GGA-PBEsol run on hexagonal NbSiC₂ in P6₃mc finished: bulk modulus = 200 GPa
HSE06 run on rhombohedral ordered GeSe₀.₄Te₀.₆ in R3̄m, under 2 GPa finished: calculated smallest direct gap = 0.397 eV
SevenNet-0 (machine-learned potential) run on orthorhombic MnS in Cmc2₁ (remark: doubtful) finished: volume = 23 Å³/atom; vs experimental value: MnS (F-43m): volume = 21.95 Å³/atom (diffraction)
LDA run on RbAgF3 in Pm-3m, +0.5% uniaxial strain along [111] finished: lattice constant a = 4.258 Å, density = 5.384 g/cm³, mean distance to the nearest neighbour = 2.304 Å, shortest distance from Rb to its first shell of neighbours = 3.004 Å, longest distance from Rb to its first shell of neighbours = 3.018 Å, mean transverse strain = -0.205 %
LDA run on hexagonal SiN₂O₇ in P6₃/m finished: formation energy = -0.8 eV/atom
Stillinger-Weber (force field) run on trigonal Hg₂Cd₄STe₅ in P3m1 finished: bulk modulus = 46 GPa
GGA-PBE run on AgCuSn in I4mm finished: density of states within about 0.2 eV of the Fermi level = 0.294 states/eV per atom, mean Fermi velocity = 10.40 10⁵ m/s
LDA run on tetragonal MgSn₅O₆ in P4mm finished: formation energy = -1.5 eV/atom